When Ga2 Ge1 Mg1 N4 [Pmm2, No. 25] ((001)-plane biaxial strain: +2%) is calculated with DFT-PBEsol, the minimum optical phonon frequency ω$_{min}$ at the Γ point (imaginary modes negative) is 146.2 cm-1.
We ran DFT-PBE on MoN [P63mc] (at 8 GPa) and found that its minimum optical phonon frequency ω$_{min}$ at the Γ point (imaginary modes negative) is 83.89 cm-1.
We ran PET-OMat-S (machine-learned potential) on Co2 Ir1 Ni1 [P2$_{1}$/m, No. 11] and found that its minimum optical phonon frequency ω$_{min}$ at the Γ point (imaginary modes negative) is 93.72 cm-1.
When Al3 Ga2 N6 Y1 [P3m1, No. 156] is calculated with PET-OMat-S (machine-learned potential), the minimum optical phonon frequency ω$_{min}$ at the Γ point (imaginary modes negative) is 78.05 cm-1.
When zinc-blende BeSe [F-43m] (-3.6% uniaxial strain along [111], other dimensions held) is calculated with DFT-PBEsol, the minimum optical phonon frequency ω$_{min}$ at the Γ point (imaginary modes negative) is 529.9 cm-1, the relative permittivity ε$_{r}$ (electronic contribution, averaged over directions) is 6.187, the static refractive index n(0) averaged over directions is 2.487 and the extraordinary minus ordinary refractive index is -0.022. When unstrained BeSe (F-43m) is measured, the electronic permittivity is 6.1.
We ran PBE+D3(BJ) on Br8 Sb1 V1 [P2, No. 3] and found that its minimum optical phonon frequency ω$_{min}$ at the Γ point (imaginary modes negative) is -38.09 cm-1.
When Ba1 S2 Sn1 [P2$_{1}$/c, No. 14] (uniaxial [010] strain of -1%) is calculated with DFT-r2SCAN, the minimum optical phonon frequency ω$_{min}$ at the Γ point (imaginary modes negative) is 26.72 cm-1, the relative permittivity ε$_{r}$ (electronic contribution, averaged over directions) is 6.323 and the static refractive index n(0) averaged over directions is 2.514.
When Al2 Ga1 [P$\bar{3}$m1, No. 164] is calculated with PET-OMAD-S (machine-learned potential), the minimum optical phonon frequency ω$_{min}$ at the Γ point (imaginary modes negative) is 82.82 cm-1.